Simulation summary

Q: What does DFT-r2SCAN give for AgInVF<sub>6</sub> (No. 216)?
A: The density ρ is 4.187 g/cc, the mean nearest-neighbor separation is 2.045 Å, the a is 8.504 Å and the mean distance d<sub>avg</sub> of the 12 nearest atoms from the In site is 3.019 Å.

Task: estimate the PET-OMat-S (machine-learned potential) result for ordered In<sub>0.5</sub>Ga<sub>0.375</sub>Al<sub>0.125</sub>As (No. 115).
Answer: bulk modulus 53 GPa

Q: What does HSE06@PBE give for Ga3AlN4 (P3m1) (-1.6% uniaxial strain along [0001])?
A: The calculated minimum direct band gap is 3.720 eV.
In experiments on Ga3AlN4 (alloy, P63mc), the band gap is 3.95 eV (film, 106 nm, 300 K, spectroscopic ellipsometry).

Q: What does rev-vdW-DF2 give for PtVMoS<sub>6</sub> (No. 8) (same cell size and shape as PtVMoSe<sub>6</sub>)?
A: The density of states within about 0.2 eV of the Fermi energy is 0.443 states/eV per atom.

Q: What does PET-OMat-S (machine-learned potential) give for Mg<sub>3</sub>Cu<sub>4</sub>Al (No. 139)?
A: The bulk modulus is 79 GPa.

Task: estimate the DFT-PBEsol result for VCoGe (No. 216).
Answer: cell volume per atom 13.5 Å3/atom

Task: estimate the DFT-PBEsol result for NiCo<sub>2</sub>Pd (No. 156).
Answer: Young's modulus E in the Hill approximation 251.6 GPa, elastic constant C<sub>11</sub> 375.7 GPa, elastic constant C<sub>12</sub> 162.3 GPa, elastic constant C<sub>13</sub> 133.2 GPa, elastic constant C<sub>33</sub> 393.6 GPa and elastic constant C<sub>44</sub> 73.47 GPa

Task: estimate the DFT-r2SCAN result for Mg<sub>2</sub>LaZnAs<sub>3</sub> (No. 194).
Answer: formation energy from the elements -0.98 eV/atom